First-principles data

With hybrid DFT (HSE06), we obtain for a neutral H vacancy (site 2 of 2) in CaH2CdO2Cl2 (P3m1) (32-atom cell) a mean radial displacement of the defect's first coordination shell (positive outward) of 0.123 Å and a largest host-atom relaxation distance of 0.123 Å.
With GAM, we obtain for a rhombohedral intermetallic BaRhPd2Ga4(11-20) slab (R-3m, no. 166) (10.6 Å thick) a vacuum work function of 3.59 eV.
With PET-OMat-S (machine-learned potential), we obtain for hexagonal Zr12AlIn5N6 (zirconium aluminum indium nitride) (P-62m, no. 189) a shear modulus (VRH average) of 67.30 GPa, a polycrystalline Young's modulus (Hill) of 171.0 GPa, a largest normal-mode wavenumber at the simulation cell's Brillouin-zone center of 499.1 cm-1, an E_mix (ref. Zr2InN and Zr2AlN, both P63/mmc) of 5.017 meV atom⁻¹, a ν (Hill average) of 0.270 and a longitudinal sound velocity v_l (polycrystalline) of 5.513 km/s.
With MS-PBEl, we obtain for a neutral C interstitial (C(i)) in tetragonal intermetallic Pd6CuGa (P4/mmm, no. 123) (vs. pure elements, 32 atoms/cell) (remark: doubtful: it includes the strain energy of another functional's geometry) a formation energy E_f of 1.86 eV.
With DFT (r2SCAN), we obtain for LaPd4Zn7Ga (P1) (middle pair) a d_min(Ga–Ga) of 3.545 Å.
Calculations on a rhombohedral intermetallic Ni2CuAl4(11-20) slab (R-3m, no. 166) (10.1 Å thick) with DFT (LDA) yield an electronic DOS in a window of about ±0.2 eV centered on the Fermi energy of 0.364 states/eV per atom.
With DFT (r2SCAN), we obtain for an orthorhombic In2STe2(100) slab (Imm2, no. 44) (6.5 Å thick) a computed E_gap of 1.71 eV.
With hybrid DFT (HSE06), we obtain for V substituting for Ti in Sc3Ti2TaN6 (C2/m) (1 in 6) (remark: doubtful) a highest spin magnetic moment among all atomic sites of 1.851 μB.
With HSE12s, we obtain for a neutral Co-on-Zn antisite in ScCo4Zn (F-43m) (24-atom cell) an electronic DOS in a window of about ±0.4 eV centered on the Fermi energy of 0.334 states/eV per atom, a spin polarization around the Fermi energy of 7.45 %, a net magnetic moment of the simulation cell (spin only) of 28.17 μB and a highest spin magnetic moment among all atomic sites of 2.086 μB.
Calculations on a tetragonal intermetallic Pt4GaSn(101) slab (P4/mmm, no. 123) (13.7 Å thick) with HSE03 (remark: doubtful: it includes the strain energy of another functional's geometry) yield a specific surface energy of 1.20 J/m^2.
Calculations on zircon (ZrSiO4) with DFT (PBEsol) yield a shear modulus (VRH average) of 101.5 GPa, a polycrystalline Young's modulus (Hill) of 264.1 GPa, an elastic constant C11 of 403.9 GPa, an elastic constant C12 of 69.50 GPa, an elastic constant C13 of 150.1 GPa and an elastic constant C33 of 466.9 GPa. When ZrSiO4 (I41/amd) is measured, the shear modulus is 108.92 GPa (zircon, single crystal, 298 K, Hill average from single-crystal elastic constants, ultrasonic pulse), the Young's modulus is 165 GPa (zircon, ceramic, 298 K), the C11 is 423 GPa (zircon), the C12 is 70.3 GPa (ultrasonic pulse superposition and phase comparison), the C13 is 154.2 GPa (zircon, single crystal, 298 K) and the C33 is 490 GPa (zircon).
With DFT (LDA), we obtain for Ba-site La (La(Ba)) in orthorhombic Ba2Au4Ga3Sb (barium gold gallium antimonide) (C222, no. 21) (1/6 substitution) (remark: doubtful: it includes the strain energy of another functional's geometry) a ΔE_sub of -0.16 eV.
With optB88-vdW, we obtain for a neutral H interstitial (H(i)) in tetragonal Sc4BiSb2 (scandium bismuth antimonide) (I-42d, no. 122) (vs. pure elements, 28 atoms/cell) (remark: doubtful: it includes the strain energy of another functional's geometry) a formation energy E_f of -0.24 eV.
Calculations on trigonal intermetallic Ni2CuAl2 (P3m1, no. 156) with DFT (PBEsol) yield an elastic constant C33 of 291.5 GPa, an elastic constant C44 of 44.05 GPa, a ν (Hill average) of 0.342, a longitudinal sound velocity v_l (polycrystalline) of 6.005 km/s, a v_t (polycrystal) of 2.941 km/s and an elastic-constant Debye temperature T_D of 417.7 K.
With hybrid DFT (HSE06), we obtain for a neutral Sb vacancy (V(Sb)) (site 3 of 3) in a sheet of BiSbSeTe2 (30 atoms per supercell) a computed widest band gap in the vicinity of the Fermi level of 1.109 eV and a computed occupied-unoccupied gap of 0.000 eV.
Calculations on P-site As (As(P)) in orthorhombic P2S3 (Pmn21, no. 31) (1/16 substitution) with PBEsol+D3(BJ) (remark: doubtful: it includes the strain energy of another functional's geometry) yield a ΔE_sub of 0.13 eV.
Calculations on neutral interstitial Ga (Ga(i)) in rhombohedral intermetallic Mg2Pt3Ga2 (R-3m, no. 166) (vs. pure elements, 28 atoms/cell) with r2SCAN+rVV10+SOC (remark: doubtful: it includes the strain energy of another functional's geometry) yield a formation energy E_f of 0.87 eV.
Calculations on tetragonal intermetallic Nb3Ir4Zn (P4/mmm, no. 123) with PET-OMat-S (machine-learned potential) yield a lowest zone-center optical phonon frequency (negative if imaginary) of 56.10 cm-1.
With HSE06+D3(BJ), we obtain for a neutral In-on-S antisite (site 2 of 4) in InGa3S4 (R3m) (32-atom cell, from the pure elements) (remark: doubtful: it includes the strain energy of another functional's geometry) a formation energy E_f of 3.36 eV.
With HSEsol, we obtain for a neutral Ni vacancy (V(Ni)) (site 1 of 3) in hexagonal Ni7B3 (nickel boride) (P63mc, no. 186) (40 atoms per supercell) an electronic DOS in a window of about ±0.4 eV centered on the Fermi energy of 0.326 states/eV per atom.
Calculations on Al-site Be (Be(Al)) in B2 RuAl (dopant: Be, 6.25%) with DFT (r2SCAN) yield a length of lattice vector a of 2.972 Å, an average bond length at the dopant site (8 nearest neighbors) of 2.519 Å and a lattice volume change on a per-atom basis of -1.046 %.
With DFT (PBEsol), we obtain for tetragonal intermetallic Ti3Fe2Ga (P4/mmm, no. 123) a B_0 of 171 GPa.
Calculations on the (100) surface plane of monoclinic Sn2Te5 (tin telluride) (C2/m, no. 12) (5.8 Å thick) with hybrid DFT (HSE06) yield an electron affinity of 3.41 eV.
Calculations on Mo-site Pd (Pd(Mo)) in A15 Mo3Al (Pm-3n, no. 223) (1/24 substitution) with PET-OMAD-S (machine-learned potential) yield a ΔE_sub of 0.72 eV.
With PBEsol+D3(BJ), we obtain for the (001) surface plane of tetragonal Na4SnSe4 (sodium tin selenide) (P-421c, no. 114) (10.9 Å thick) (remark: doubtful: it includes the strain energy of another functional's geometry) a specific surface energy of 0.55 J/m^2.
With hybrid DFT (HSE06), we obtain for rhombohedral BaSrRhGe (barium strontium rhodium germanide) (R3m, no. 160) an electronic DOS in a window of about ±0.4 eV centered on the Fermi energy of 0.774 states/eV per atom.
With HISS, we obtain for a neutral O interstitial (O(i)) in orthorhombic SrScAgSeTe2 (Cmcm, no. 63) (36 atoms per supercell) a computed widest band gap in the vicinity of the Fermi level of 1.984 eV and a computed occupied-unoccupied gap of 1.984 eV.
With PBEsol+DMFT, we obtain for Cs-site K (K(Cs)) in tetragonal Cs2MoCl4Br2 (I4/mmm, no. 139) (1/8 substitution) a largest paramagnetic-state d-shell local moment at long times of 1.872 μB and a largest equal-time local magnetic moment of any d shell of 2.280 μB.
With rVV10, we obtain for Ga-site Au (Au(Ga)) in 2H beta-GaSe (1/16 substitution) a length of lattice vector a of 3.884 Å, a c-axis length of 15.84 Å, an average bond length at the dopant site (4 nearest neighbors) of 2.553 Å and a lattice volume change on a per-atom basis of -0.060 %.
With hybrid DFT (HSE06), we obtain for orthorhombic Si4GeSn3 (Cmm2, no. 35) an electronic DOS in a window of about ±0.4 eV centered on the Fermi energy of 0.020 states/eV per atom.
Calculations on a free-standing 2D crystal of monoclinic Hf3TiS4Se4 (Cm, no. 8) (1-layer-thick film) with rev-vdW-DF2 yield an electron affinity of 5.54 eV.
With r2SCAN+SOC, we obtain for the (001) surface plane of tetragonal K2UO4 (potassium uranium oxide) (I4/mmm, no. 139) (13.2 Å thick) a computed E_gap of 1.71 eV.